- L21 Co2MnSi: DFT-r2SCAN cell volume per atom 10.9 Å³/atom [measured: volume = 11.09 Å³/atom (diffraction)]
- InGaPSb (space group R3m, #160), ε_biax = -1% in the (0001) plane: PET-OMAD-S (machine-learned potential) cell volume per atom 26.5 Å³/atom
- B2 IrAl (space group Pm-3m): DFT-r2SCAN cell volume per atom 13.4 Å³/atom
- TlSe (space group P63/mmc, #194): PET-OMAD-S (machine-learned potential) cell volume per atom 32.1 Å³/atom [measured: TlSe (I4/mcm): volume = 28.02 Å³/atom (diffraction)]
- RuFe5Pt2 (space group Cmmm, #65): DFT-PBE cell volume per atom 13.1 Å³/atom
- ZnPb3 (space group Fm-3m): DFT-r2SCAN cell volume per atom 27.8 Å³/atom
- CuBiCl4 (space group C2/m, #12): PBE+D4 cell volume per atom 25.5 Å³/atom
- Sn4Ge3C (space group P-43m, #215): DFT-PBEsol cell volume per atom 24.9 Å³/atom